Simulation summary

trigonal Bi6Te5Se (P3m1, No. 156), -2% (0001) biaxial strain; PBE+D3(BJ); mean atomic volume: 32.3 A^3/atom
nitratine (NaNO3) (R-3c, No. 167), ε_[11-20] = -0.5%, uniaxial; PBE; theoretical electronic band gap: 2.79 eV
rhombohedral ordered Cd0.5Zn0.5O (R3m, No. 160); PBEsol; cell length a: 3.354 Å; c-axis length: 16.96 Å; crystallographic density Dx: 6.323 g/cm3; average nearest-neighbour interatomic distance: 2.013 Å
monoclinic NiAuIn2 (P2/m, No. 10), -0.75% (100) biaxial strain; PBE (remark: doubtful); energy relative to the unstrained structure: 0.672 meV per atom
cubic Lu2CoZrO6 (Fm-3m, No. 225), using the La2CoZrO6 cell parameters; PBE; average DOS within approximately ±0.2 eV of the Fermi level: 0.542 states/eV per atom; spin polarization near the Fermi level: -77.86 %; largest on-site spin moment: 2.498 Bohr magnetons
L11 PtCo (R-3m); PBEsol (remark: not the ground state); average DOS within approximately ±0.4 eV of the Fermi level: 1.552 states/eV per atom; largest on-site spin moment: 1.829 Bohr magnetons; vs experiment: PtCo (CuAuI type, P4/mmm): ordered moment = 1.6 μB (for Co, ordered)
Ge2HfSiN4O2 (P1), +1% uniaxial strain along [010]; PBEsol; theoretical Eg^dir: 2.686 eV
rhombohedral LuCrO3 (R-3c, No. 167); SevenNet-0 (machine-learned potential) (remark: without LO-TO splitting); maximum zone-center phonon frequency (no LO-TO splitting): 687 cm⁻¹
ordered Sn0.5Ge0.5Se2, 2D sheet, biaxial in-plane strain ε = +1.2%; LDA; theoretical electronic band gap: 0.23 eV
tetragonal Ba3Sn2 (P4_32_12, No. 96), ε_[001] = +1%, uniaxial; PBEsol; mean atomic volume: 38.2 A^3/atom
trigonal ordered In0.25Ga0.75N (P3m1, No. 156), ε_[0001] = -0.8%, uniaxial; MACE-MPA-0 (machine-learned potential); energy relative to the unstrained structure: 0.735 meV per atom; axial stress under uniaxial loading (tensile positive): -2.316 GPa
tetragonal PbCrO2 (P4/mmm, No. 123); PBE; largest on-site spin moment: 3.034 Bohr magnetons
orthorhombic MgTiSc2 (Pmm2, No. 25), at 8 GPa; PBEsol; average DOS within approximately ±0.2 eV of the Fermi level: 1.481 states/eV per atom
tetragonal TaIrCo2 (P4/mmm, No. 123); PBEsol (remark: without LO-TO splitting); maximum zone-center phonon frequency (no LO-TO splitting): 245 cm⁻¹
YSc3Al3N7 (R3m); BLYP (remark: doubtful: the gap is so narrow that the bands may be inverted); harmonic average of the effective mass of holes over crystal directions: 0.455 m0
PbSnO2Te (I4mm), on the lattice of PbSnO2Se; PBEsol; average nearest-neighbour interatomic distance: 2.384 Å; average of the 12 shortest interatomic distances from the Te site: 3.310 Å
tetragonal ordered Ba0.5Ca0.5ZrO3 (P4/mmm, No. 123); LDA; mean atomic volume: 13.7 A^3/atom
tetragonal Mg4NSbI2 (I-4m2, No. 119); WC (remark: doubtful); average DOS within approximately ±0.2 eV of the Fermi level: 0.037 states/eV per atom
Tl2LaLuS4 (C2/m), on the lattice of Cs2LaLuS4; PBE; theoretical Eg^dir: 2.017 eV
ordered MoS0.5Se1.5, 2D sheet, uniaxial ΔL/L0 = -1% along the in-plane direction orthogonal to a shortest lattice vector; PBEsol (remark: doubtful); CBM depth below vacuum: 3.71 eV
MgTa2O6 (P42/mnm); GLLB-SC; harmonic average of the effective mass of holes over crystal directions: 2.004 m0
fcc Cu; PBE; average DOS within approximately ±0.2 eV of the Fermi level: 0.308 states/eV per atom; Fermi velocity averaged over the Fermi surface: 10.76 10⁵ m/s
SnHgSeTe, 2D sheet; PW91; theoretical Eg^dir: 1.309 eV
sinoite (Si2N2O); HSEsol; theoretical electronic band gap: 6.47 eV
β-InSe; rev-vdW-DF2; K0: 26 GPa; vs experiment: InSe (3-layer polytype, R3m): bulk modulus = 35 GPa (ultrasonic measurement)
IrNiGeSi (Pmc21), +2.4% uniaxial strain along [001]; r2SCAN; mean atomic volume: 13.8 A^3/atom
NiPS3 (C2/m), +0.5% biaxial strain in the (001) plane; LDA; largest on-site spin moment: 0.960 Bohr magnetons; vs experiment: unstrained NiPS3 (monoclinic layered honeycomb, C2/m): ordered moment = 1.05 μB (for Ni, quoted from earlier experiment)
Ni3Fe (Pmmn); PBE; average DOS within approximately ±0.2 eV of the Fermi level: 0.891 states/eV per atom; spin polarization near the Fermi level: -63.79 %; largest on-site spin moment: 2.844 Bohr magnetons; total energy with respect to the Pm-3m structure: 18.12 meV per atom; vs experiment: Ni3Fe (Cu3Au type, Pm-3m): ordered moment = 2.99 μB (for Fe, ordered state)
monoclinic In2GaAs2Sb (Cm, No. 8), +1.6% (100) biaxial strain; r2SCAN; energy relative to the unstrained structure: 4.978 meV per atom; average in-plane normal stress (+ tensile, − compressive): 1.738 GPa
tetragonal PbTi2SiO6 (P4/mmm, No. 123); PBEsol; mean atomic volume: 11.6 A^3/atom
monoclinic CdMnTe2 (Cm, No. 8); HSEsol; magnetization M: 0.00 Bohr magnetons per atom
hexagonal Li3N (P6/mmm, No. 191), +0.5% (0001) biaxial strain; PBEsol (remark: doubtful); lowest Γ-point phonon frequency excluding acoustic modes (imaginary reported as negative): -88.13 cm⁻¹; ε∞ (isotropic average): 5.979; direction-averaged n(0): 2.445; vs experiment: unstrained Li3N (P6/mmm): refractive index = 2.12 (at 589 nm)